Simulation summary

Formula	Space group	System	Functional	Volume per atom [Å³ per atom]	experiment
BaLaAl4	P6/mmm	-	PBEsol	26.1	-
Zr4CN3	C2/m	-	vdW-DF-cx	12.2	-
Ni-Au-Zn compound NiAuZn2	P4/mmm	-	PBE	14.1	-
Ag-Au compound AgAu	P3m1	(2,2) superlattice	CHGNet 0.3.0 (machine-learned potential)	17.9	-
HgZnSeTe	P3m1	-	Stillinger-Weber (force field)	27.7	-
GaBP2O8	P-4	(1,1) superlattice	PBEsol	12.5	-
Fe2Co2NiPt	P4mm	1 + 1 superlattice	MACE-MPA-0 (machine-learned potential)	12.2	-
TaNbW2C2N2	Pmm2	1 + 1 superlattice	PBEsol	10.5	-
CdMg3Se2S2	Cm	(1,1) superlattice	TPSS	25.6	-
PbSnSeS	P4/mmm	-	SevenNet-l3i5 (machine-learned potential)	27.4	-
Sc-Ta-Ru-Fe compound ScTaRuFe	P4mm	-	PBEsol	14.9	-
cobalt copper gallium arsenide (CoCuGaAs)	Pmn21	-	PBE	14.2	-
silver selenide (Ag2Se)	Fm-3m	-	PBEsol	20.8	Ag2Se (P212121): volume 19.80 Å³/atom (diffraction)
magnesium zinc cadmium oxide (MgZnCd2O4)	P4/mmm	(1,1) superlattice	SevenNet-0 (machine-learned potential)	12.1	-
Pb4GeCSn2	P-4m2	(3,3) superlattice	PET-OMAD-S (machine-learned potential)	30.9	-
CuAu-ordered Ga2SbAs	P-4m2	1 + 1 superlattice	r²SCAN	25.8	-